Within PBEsol, the neutral O vacancy (V_{O}) (site 2 of 2) in Rb₂KTaO₈ (I4̄2m) (24-atom cell, from the pure elements) is found to have a formation energy of 0.0 eV.

In2GeSiO7 (Cm) was studied in MACE-MPA-0 (machine-learned potential), where its shear modulus (Hill average) equals 51.88 GPa, its Young's modulus (Hill average) equals 137.3 GPa, its Poisson's ratio (Hill average) equals 0.323, its longitudinal speed of sound in a polycrystal equals 6.202 km/s, its transverse speed of sound in a polycrystal equals 3.172 km/s and its elastic Debye temperature equals 450.5 K.

Within HSE06, SnGeTe₂(010) surface (Cm) (6.4 Å film) is found to have a calculated smallest direct gap of 0.772 eV.

The (111) surface of Rh (Fm-3m) (8.7 Å film) was studied in PW91, where its density of states within about 0.2 eV of the Fermi level equals 1.738 states/eV per atom.

The neutral O vacancy (V_{O}) (site 2 of 2) in hexagonal WO₃ (P6/mmm) (24-atom cell, W-rich) was studied in r2SCAN, where its formation energy equals 1.3 eV.

Within PBEsol, AlInGa₂P₃As (Pm) is found to have a longitudinal speed of sound in a polycrystal of 5.599 km/s, a transverse speed of sound in a polycrystal of 3.163 km/s and an elastic Debye temperature of 373.4 K.

zinc-blende SiSn(110) surface (10.7 Å film, hydrogen-capped) was studied in LDA, where its electron affinity equals 3.4 eV.

orthorhombic NiSi(100) surface (Pnma) (7.7 Å film) was studied in SevenNet-0 (machine-learned potential), where its surface energy equals 1.7 J/m².

Within LDA, Pt₂Si₃(0001) surface (P6₃/mmc) (18.2 Å film) (remark: doubtful: it includes the strain energy of another functional's geometry) is found to have a surface energy of 1.4 J/m².

Pt₂GeSi (Pmc2₁) was studied in LDA (remark: doubtful: it includes the strain energy of another functional's geometry), where its formation energy equals -0.5 eV per atom.

Within PBE, the neutral Si vacancy (V_{Si}) in Ge₇Si (Amm2) (32-atom cell, Si-rich) (remark: doubtful) is found to have a formation energy of 2.2 eV.

Within PBEsol, Ge₂HfSiN₄O₂ (P1) is found to have a volume of 15 Å³ per atom.

Nb₄W₈TaMo (Amm2) was studied in PET-OMat-S (machine-learned potential), where its shear modulus (Hill average) equals 88.57 GPa, its Young's modulus (Hill average) equals 237.2 GPa, its highest zone-centre vibration of the computed cell equals 276.6 cm⁻¹, its energy of mixing from Nb2W4Mo and Nb2W4Ta in the Fmm2 structure equals -15.46 meV/atom, its Poisson's ratio (Hill average) equals 0.339 and its longitudinal speed of sound in a polycrystal equals 4.931 km/s.

A neutral Se-on-S antisite (site 4 of 4) in In8TeSeS6 (Cm) (32-atom cell, from the pure elements) was studied in PBE, where its formation energy equals 0.1 eV.

When CrO2 (P42/mnm) is measured, the volume is 9.50 Å³/atom (diffraction). rutile CrO₂ (P4₂/mnm) was studied in PBEsol, where its volume equals 9 Å³ per atom.

The (100) surface of Pb4TeSSe2 (I4/mmm) (9.2 Å film) was studied in r2SCAN+rVV10, where its electron affinity equals 3.7 eV.

B substituting for C (next to 3 Mo and 3 Nb) in NbWMoC3 (P3m1) (1 in 12) was studied in PET-OMAD-S (machine-learned potential), where its substitution energy equals 0.6 eV.

Within PBEsol, a neutral O interstitial in PbCdSSe (R3m) (28-atom cell, from the pure elements) is found to have a formation energy of -0.8 eV.

An As-for-S substitution (As_{S}) in Pb₂SSe (R3̄m) (1 in 7) was studied in PET-OMAD-S (machine-learned potential), where its substitution energy equals 1.3 eV.

Within HSE03, the (100) surface of TiWO5 (Pmn21) (7.6 Å film) is found to have a calculated band gap of 3.3 eV.

Within SevenNet-0 (machine-learned potential), CoNiSi₄(112̄0) surface (R3̄m) (3.8 Å film) is found to have a surface energy of 1.1 J/m².

Measurements on WSSe (P3m1) find an optical gap of 1.9 eV (film, 1 layer, 0 K, photoluminescence). Within PBE+D3(BJ), a sheet of WSSe (P-3m1) (4 layers) is found to have a calculated band gap of 0.8 eV.

A C-for-P substitution (C_{P}) (site 1 of 4) in Al₅P₄As (R3m) (1 in 12) was studied in revPBE (remark: doubtful: it includes the strain energy of another functional's geometry), where its substitution energy equals 2.4 eV.

A Ga-for-Al substitution (Ga_{Al}) in MgAlB₄ (Immm) (1 in 4) was studied in MACE-MPA-0 (machine-learned potential), where its substitution energy equals 1.6 eV.

A neutral Se-on-Sb antisite (Se_{Sb}) in a sheet of Sb₂Se₃ (35-atom cell) was studied in revPBE+D3(BJ), where its work function equals 4.5 eV.

AuCuSn₂ (Pnnm) was studied in optB88-vdW, where its density of states within about 0.2 eV of the Fermi level equals 0.322 states/eV per atom.

The (110) surface of Co2ZnSn (P4/mmm) (6.4 Å film) was studied in PBE (remark: doubtful: it includes the strain energy of another functional's geometry), where its surface energy equals 1.0 J/m².

A Zr-for-Hf substitution (Zr_{Hf}) (site 1 of 2) in Hf₂VN₃ (P3̄m1) (8.33% Zr) was studied in r2SCAN, where its lattice constant a equals 3.146 Å, its lattice constant c equals 14.94 Å, its mean distance from the doped site to its 6 nearest neighbours equals 2.256 Å and its change in volume per atom equals 0.142 %.

Within WC, FeCoSi₄(100) surface (C2/m) (12.3 Å film) (remark: doubtful: it includes the strain energy of another functional's geometry) is found to have a surface energy of 1.6 J/m².

Within PBE, a (101) slab of MnGa (about 9 Å thick ({111} on the underlying cubic axes), with Sn for the outermost Ga) is found to have a calculated band gap of 0.0 eV.

A sheet of 3R-MoSe2 (R3m) (2 layers) was studied in rVV10, where its cleavage energy equals 0.5 J/m².

In the lab, SnO (P4/nmm) shows an electron affinity of 3.8 eV (printed film about 4 nm thick, UPS). Within LDA, a two-dimensional (2D) nanosheet of α-SnO (2 layers) is found to have an electron affinity of 3.9 eV.